DFT (LDA) predicts that Sr2ZrRuO6 (space group P4/mbm) (+2% uniaxial strain along [110], other dimensions held) has an average DOS within approximately ±0.4 eV of the Fermi level of 0.384 states/eV per atom, an E_strain of 4.048 meV atom⁻¹ and a σ_uniaxial (tensile > 0) of 5.447 GPa. MACE-MPA-0 (machine-learned potential) gives ZnNi2O4 (space group Fd-3m) (+1.2% biaxial strain in the (111) plane) a mean atomic volume of 10.4 Å3/atom. HSE06+D3(BJ) predicts that a two-dimensional (2D) nanosheet of Sn3GeSSe7 (-1% in-plane biaxial strain) has a calculated Eg (direct) of 1.199 eV. DFT (PBEsol) gives NiCu2 (space group Fm-3m, cubic) (constrained to the NiPt2 lattice) a lowest zone-center optical phonon frequency (negative if imaginary) of 125.7 cm-1. PBE+U predicts that Eu2Zn15Ge2 (space group R-3m, rhombohedral) has a unit-cell edge length a of 9.351 Å and a c-axis lattice parameter of 13.07 Å. DFT (r2SCAN) gives ZrSn2GeO8 (space group Cmm2, orthorhombic) a heat of formation of -2.30 eV atom⁻¹. DFT (LDA) predicts that WMo3Se2Te6 (space group P3m1, trigonal) (remark: doubtful: it includes the strain energy of another functional's geometry) has a heat of formation of -0.32 eV atom⁻¹. PET-MAD-S 1.6 (machine-learned potential) gives Lu2GaScO6 (space group P-6m2, hexagonal) (+1.5% strain applied along the [1-100] axis) a mean atomic volume of 12.5 Å3/atom. DFT (PBEsol) predicts that CrSi2 (space group P6422, hexagonal) (-2.4% strain applied along the [0001] axis) has a hole effective mass mh* harmonically averaged over directions of 1.066 m₀, an E_strain of 8.789 meV atom⁻¹ and a σ_uniaxial (tensile > 0) of -10.25 GPa. In the lab, unstrained CrSi2 (C40, P6222) shows a hole mass of 5 m_e (density-of-states, approximate). DFT (PBE) predicts that WMoO4 (space group Cmmm, orthorhombic) (uniaxially strained by +1.5% along [010], zero transverse strain) has a DOS at the Fermi level of 0.301 states/eV per atom, an E_strain of 4.853 meV atom⁻¹ and a σ_uniaxial (tensile > 0) of 9.076 GPa. WC predicts that WN (space group P63mc, hexagonal) has a heat of formation of -0.21 eV atom⁻¹. When WN (phase not stated) is measured, the formation enthalpy is -24 kJ/mol. DFT (PBE) gives HfSi4C5 (space group P3m1) a heat of formation of -0.15 eV atom⁻¹. DFT (PBEsol) gives InAlO3 (space group Cm, monoclinic) a unit-cell edge length a of 12.04 Å, a b-axis length of 3.137 Å, a c-axis lattice parameter of 5.915 Å, a volumetric mass density of 5.676 g/cm3, an average nearest-neighbor distance of 1.898 Å and a cell angle beta (conventional cell) of 96.00 °. DFT (PBEsol) gives Zn2SeS (space group P3m1, trigonal) (-1% strain applied along the [11-20] axis) a total (electronic + ionic) dielectric constant of 9.4. DFT (PBE) predicts that Mn2V2CP2 (space group P-62m, hexagonal) has a mean atomic volume of 11.4 Å3/atom. rigid-ion Morse (force field) gives Mg4GeSiO8 (space group P3m1, trigonal) a lowest zone-center optical phonon frequency (negative if imaginary) of 86.62 cm-1. TPSS gives GaAl3P4 (space group Cc, monoclinic) a hole effective mass mh* harmonically averaged over directions of 0.323 m₀. hybrid DFT (HSE06) predicts that CuCrO2 (space group C2/m) has a calculated band-gap energy of 3.31 eV. As measured, CuCrO2 (R-3m) has a band gap of 3.2 eV. DFT (PBEsol) predicts that KBSi2O6 (space group P212121) (at 3 GPa) (remark: doubtful) has a hole effective mass mh* harmonically averaged over directions of 9.295 m₀. DFT (PBEsol) predicts that LiAlFe4Se8 (space group F-43m, cubic) (constrained to the LiAlCo4Se8 lattice) has an average nearest-neighbor distance of 2.370 Å and an average Fe-site bond length (6 nearest neighbors) of 2.392 Å. DFT (PBEsol) predicts that MgAuGa (space group P-62m, hexagonal) ((11-20)-plane biaxial strain: +1%) has a mean atomic volume of 17.6 Å3/atom. Measurements on unstrained MgAuGa (P-62m) find a volume of 17.62 Å³/atom (296 K, diffraction). WC gives AuCu7O4 (space group P2/m, monoclinic) a heat of formation of -0.34 eV atom⁻¹. rev-vdW-DF2 predicts that NiBr2 (space group R-3m, rhombohedral) has a hole effective mass mh* harmonically averaged over directions of 0.946 m₀ and a largest on-site spin moment of 1.346 μB. As measured, NiBr2 (R-3m) has an ordered moment of 2 μB (CdCl2 type, for Ni). DFT (r2SCAN) gives Lu2Mn2BiO7 (space group Cmc21, orthorhombic) a magnetic moment per atom of 0.00 μB per atom.